Computed values

Q: What does DFT-PBE give for VO2 (Pa-3) (at 8 GPa)?
A: The cell volume per atom is 9 Å³ per atom.
In experiments on VO2 (P21/c) at ambient pressure, the volume is 9.79 Å³/atom (diffraction).

Task: estimate the PET-MAD-S 1.6+D3(BJ) (machine-learned potential) result for WMoS2Se2 (P3m1) (at 2 GPa).
Answer: cell volume per atom 18 Å³ per atom

Task: estimate the PET-OMat-S (machine-learned potential) result for LiAuSb (P4_2/mmc).
Answer: cell volume per atom 23 Å³ per atom

Task: estimate the PET-OMat-S (machine-learned potential) result for D022 NbPd3 (I4/mmm) (+1.2% biaxial strain in the (100) plane).
Answer: cell volume per atom 16 Å³ per atom
Measurements on unstrained NbPd3 (I4/mmm) find a volume of 15.01 Å³/atom (diffraction).

Task: estimate the DFT-PBE result for Hf2ZrNbO8 (Pmm2) (-0.75% uniaxial strain along [100]).
Answer: cell volume per atom 11 Å³ per atom

Task: estimate the DFT-PBEsol result for zinc-blende BP (F-43m) (+1.2% biaxial strain in the (110) plane).
Answer: cell volume per atom 12 Å³ per atom
Experimentally, unstrained BP (F-43m) has a volume of 11.68 Å³/atom (diffraction).

Task: estimate the MACE-MPA-0+D3(BJ) (machine-learned potential) result for cubic perovskite STO (-3.6% biaxial strain in the (110) plane).
Answer: cell volume per atom 11 Å³ per atom
In experiments on unstrained SrTiO3 (Pm-3m), the volume is 11.85 Å³/atom (diffraction).

Task: estimate the DFT-r2SCAN result for B2 LuMg.
Answer: cell volume per atom 26 Å³ per atom
As measured, it has a volume of 25.89 Å³/atom (diffraction).

Q: What does MACE-MPA-0 (machine-learned potential) give for InGaAl2O6 (Cm) (+0.5% biaxial strain in the (001) plane)?
A: The cell volume per atom is 11 Å³ per atom.

Task: estimate the DFT (LDA) result for Ba2BiTaO6 (P4/mmm) (at 8 GPa).
Answer: cell volume per atom 15 Å³ per atom

Task: estimate the DFT (LDA) result for zinc-blende gallium antimonide (F-43m).
Answer: cell volume per atom 28 Å³ per atom

Q: What does DFT-PBE give for ZrSiSe (P4/nmm)?
A: The cell volume per atom is 19 Å³ per atom.
Measurements on ZrSiSe (P4/nmm) find a volume of 18.30 Å³/atom (diffraction).